r2SCAN+D3(BJ)-ATM+SOC gives a 2D slab of MoS₂Se₂W (remark: doubtful) an electron affinity of 3.82 eV.
GLLB-SC gives 2H-tungsten diselenide ((0001)-plane biaxial strain: -1%) a calculated band gap of 1.37 eV. As measured, unstrained WSe2 (P63/mmc) has a band gap of 1.2 eV (indirect).
GGA-PBEsol gives Mg3ZnF8 (space group Cmmm) a calculated band gap of 5.42 eV.
PET-OMat-S (machine-learned potential) gives ordered PdGe₀.₂₅Si₀.₇₅ (space group Cmc2₁, no. 36) (remark: without LO-TO splitting) a highest zone-center phonon frequency of 358 cm-1.
PBEsol+D3 predicts that rock-salt ZnO (space group Fm-3m) (+2% uniaxial strain along [110], other dimensions held) has a calculated band gap of 1.11 eV. Measurements on unstrained ZnO (hexagonal, P63mc) find a band gap of 3.35 eV.
GGA-PBEsol gives L12 NbRh₃ an elastic constant C44 of 202.7 GPa, a Drude plasma energy (mean over directions) of 5.691 eV, a resistivity times mean free path, ρλ (mean over directions) of 9.373 10⁻¹⁶ Ω m², a Poisson's ratio (Hill average) of 0.256, a longitudinal speed of sound in a polycrystal of 6.556 km/s and a transverse speed of sound in a polycrystal of 3.754 km/s.
PET-MAD-S 1.6 (machine-learned potential) gives AlNaSi (space group P4/nmm, no. 129) ([001] axis strained uniaxially by +1.5%) a volume of 20.8 Å³/atom. As measured, unstrained AlNaSi (P4/nmm) has a volume of 21.03 Å³/atom (diffraction).
PBE+U gives TlNiSnO4 (space group P-3m1) a volume of 15.4 Å³/atom.